Calculated properties

We ran HSE06 on tetragonal CdHgSe2 (space group P-4m2) and found that its calculated bandgap is 0.8 eV.
When trigonal Al4ZrC4 (space group P-3m1) (at p = 4 GPa) is calculated with PBE, the density of states within about 0.4 eV of the Fermi energy is 0.120 states/eV per atom.
When tetragonal Hf2TiVN4 (space group P4mm) ([100] axis strained uniaxially by -3.6%) is calculated with PET-OMat-S (machine-learned potential), the cell volume per atom is 11 Å3/atom.
We ran vdW-DF on tetragonal RuCu3 (space group P4/mmm) (under +1.5% shear between [110] and [001]) and found that its density of states within about 0.2 eV of the Fermi energy is 0.869 states/eV per atom, its avg. Fermi velocity vF is 3.998 10⁵ m/s, its ΔE vs. the undeformed cell is 0.669 meV atom⁻¹ and its stress in shear is 1.087 GPa.
When tetragonal CdBe2Ge2 (space group P4/nmm) is calculated with PET-OMAD-S (machine-learned potential) (remark: without LO-TO splitting), the top zone-centre optical mode is 535 1/cm.
When TaNb3N4 (space group P-6m2) (+1.5% uniaxial strain along [0001], other dimensions held) is calculated with PW91, the density of states within about 0.2 eV of the Fermi energy is 0.081 states/eV per atom.
We ran SevenNet-0+D3(BJ) (machine-learned potential) on cubic Sr2InTaO6 (space group Fm-3m) and found that its cell volume per atom is 14 Å3/atom. In the lab, it shows a volume of 13.84 Å³/atom (diffraction).
We ran PBE+D3(BJ) on Sn3CdO4 (space group P4mm) and found that its density is 6.550 g/cm³, its mean nearest-neighbour distance is 2.212 angstrom, its unit-cell parameter a is 5.419 angstrom, its cell parameter along the c axis is 4.598 angstrom and its mean distance d_avg of the 4 nearest atoms from the Cd site is 2.290 angstrom.